Calculated properties

compound; symmetry; system; method; cell volume per atom [A^3/atom]; experimental value
SnSi₅C₆; R3; -3% [0001] uniaxial strain; DFT-PBEsol; 11; -
Ge₃Sn₈C; P3m1; -; DFT-r2SCAN; 29; -
Al₅As₄Sb; Imm2; -; DFT (LDA); 24; -
Pd₂PtCo; Pmmm; -; DFT-r2SCAN; 14; -
ZrCr₂S₄; C2/m; collinear AFM, moments changing sign from one (001) plane to the next; DFT-PBEsol; 17; -
Al₆Hf₁₀N; P-31m; -; PET-OMat-S (machine-learned potential); 19; -
AlFeLa₂O₆; C2/m; +3% equibiaxial strain in (001); DFT-PBEsol; 12; -
CaLa2Ag6; P6/mmm; -; PET-OMat-S (machine-learned potential); 25; -
ZnIr₂Cr; P4/mmm; -; DFT-PBEsol; 13; -
Lu₆O₃N₂; C2/m; +0.75% equibiaxial strain in (100); DFT-PBEsol; 14; -
Co₄TaSi₅; P4/mmm; -; PET-OMat-S (machine-learned potential); 12; -
CdAsI; P2₁/m; -3% equibiaxial strain in (001); r²SCAN+D3(BJ); 33; -
LiCa2CuO4; P4/mmm; -; vdW-DF2; 12; -
36H-silicon carbide; -; -; DFT-HSE06; 10; volume = 10.33 Å³/atom (diffraction)
Mo₆Ti₇; R-3m; -0.75% equibiaxial strain in (0001); EAM (force field); 18; -
Ti₃HfS₈; R-3m; -; rev-vdW-DF2; 20; -
NiV₄Nb; F-43m; -; DFT-r2SCAN; 14; -
FeGe2; P42/mnm; -; DFT (LDA); 16; -
C₆H₆Ga₂F₂O₄; P-1; -; SevenNet-0+D3(BJ) (machine-learned potential); 11; -
Sr2ZnPBi; Cmc21; at 2 GPa; SOGGA11; 29; -
LaBrClI; P-1; -; DFT-r2SCAN; 32; -
C12H24N2S2; P-1; at 4.5 GPa; r²SCAN+D3(BJ); 7; -
NiZrSi₃; Cmmm; -; DFT-r2SCAN; 15; -
LaTaN2O; Fmmm; started as C2/m; DFT-HSE06; 13; -